Computed values

1. monoclinic TiPt3CuAg (space group Pm): rVV10 electronic density of states near the Fermi level (within about 0.4 eV) 0.442 states/eV per atom
2. Hg4SSeTe2 (space group I-42m), neutral Hg-on-S antisite, 32-atom cell: DFT-HSE06 theoretical largest gap near EF 0.403 eV, theoretical occupied-unoccupied gap 0.000 eV
3. tetragonal Y5Pd4In(110) (space group P4/mmm), 9.9 Å film: DFT-PBEsol (remark: doubtful) electronic density of states near the Fermi level (within about 0.2 eV) 0.712 states/eV per atom
4. Sn6Ge5Si (space group P3m1), neutral Ge vacancy (site 1 of 5), 36-atom cell: DFT-PBEsol electronic density of states near the Fermi level (within about 0.4 eV) 0.236 states/eV per atom
5. triclinic Cs2SbSnH (space group P-1), Si_Sb, 1 in 6: DFT-PBEsol cell parameter a 4.480 Å, unit cell dimension b 7.322 Å, c-axis length 11.48 Å, average distance from the dopant site to its 2 nearest neighbors 2.671 Å, ΔV/V (per-atom volumes) -1.076 %
6. HfAu6In (space group C2/m), neutral Au vacancy (next to 8 Au, 1 Hf and 3 In), 32-atom cell, from the pure elements: WC (remark: doubtful: it includes the strain energy of another functional's geometry) E_f 0.79 eV
7. MoReS2Se2 (space group Pm), sheet, 1 layer: r2SCAN+D3(BJ) cleaving energy 0.46 J/m^2
8. PdNiSn4 (space group P4/mmm): DFT-PBEsol electronic density of states near the Fermi level (within about 0.4 eV) 0.421 states/eV per atom
9. tetragonal Ru2Ni2Cu (space group I4/mmm): DFT-PBEsol elastic stiffness coefficient c33 313.1 GPa, elastic stiffness coefficient c44 169.5 GPa, VRH Poisson's ratio 0.274, polycrystalline longitudinal elastic wave velocity vl 6.297 km s⁻¹, aggregate shear-wave velocity VS 3.512 km s⁻¹, ΘD (elastic) 511.1 K
10. orthorhombic Ag2SnSTe2(100) (space group Cmc21), 19.9 Å film: r2SCAN+D3(BJ) conduction band minimum below the vacuum level 4.59 eV
11. triclinic Sc3Si5 (space group P1): SCAN+rVV10 electronic density of states near the Fermi level (within about 0.4 eV) 0.296 states/eV per atom
12. MgCd4O5 (space group I-4), (100) surface, 11.8 Å film: DFT-HSE06 (remark: doubtful: it includes the strain energy of another functional's geometry) E_surf 1.59 J/m^2
13. trigonal VW3CN3(11-20) (space group P3m1), 5.7 Å film: DFT-PBEsol electronic density of states near the Fermi level (within about 0.2 eV) 0.557 states/eV per atom
14. InGa4N2As3 (space group R3m), (11-20) surface, 5.6 Å film: DFT (LDA) (remark: doubtful: it includes the strain energy of another functional's geometry) E_surf 0.55 J/m^2
15. InGa5P2As4 (space group Cm), neutral Ga-on-As antisite (site 2 of 4), 36-atom cell: DFT-PBEsol (remark: doubtful) total magnetization of the cell 0.248 μ_B, largest single-site spin moment (m_max) 0.029 μ_B
16. hexagonal SrRhAs(11-20) (space group P63/mmc), 8.3 Å film: r2SCAN+SOC work function 3.43 eV
17. cubic ordered Zr0.75Ti0.25O2 (space group P-43m), Bi_Ti, 1 in 4: DFT-PBEsol theoretical largest gap near EF 1.545 eV, theoretical occupied-unoccupied gap 0.289 eV
18. pyrite-type magnesium dioxide, Br_O, 1 in 32: SOGGA substitution energy E_sub 3.57 eV
19. rhombohedral Sc4Ag2CuAl (space group R-3m), Ag_Sc^{0} (8-fold site), 32-atom cell, from the pure elements: DFT-r2SCAN E_f 0.98 eV
20. Cu2NiGeO5 (space group C2/m): DFT-r2SCAN magnetic moment per atom 0.44 μB per atom
21. monoclinic Sn2Si2Ge3 (space group Cm), P_Si (site 2 of 4), 1 in 12: optB88-vdW (remark: doubtful: it includes the strain energy of another functional's geometry) substitution energy E_sub 0.04 eV
22. L12 VCo3: DFT-r2SCAN cell parameter a 3.476 Å, theoretical density 9.005 g/cm³, mean nearest-neighbour distance 2.458 Å, mean nearest-neighbour (NN) distance of cobalt for a coordination number of 12 2.458 Å; vs measured: a = 3.564 Å (polycrystal, X-ray diffraction)
23. In3Ga3Se4Te2 (space group Cm), sheet, 2 layers: r2SCAN+D4 (remark: doubtful) IP 5.47 eV
24. Mg5VRh6 (space group Cmmm), (010) surface, 6.5 Å film: r2SCAN+rVV10 work function 4.23 eV